compound  symmetry  method  average volume per atom [Å3/atom]  expt.
α-KNO3  Pnma  DFT (r2SCAN)  15.5  volume = 15.96 Å³/atom (298 K, diffraction)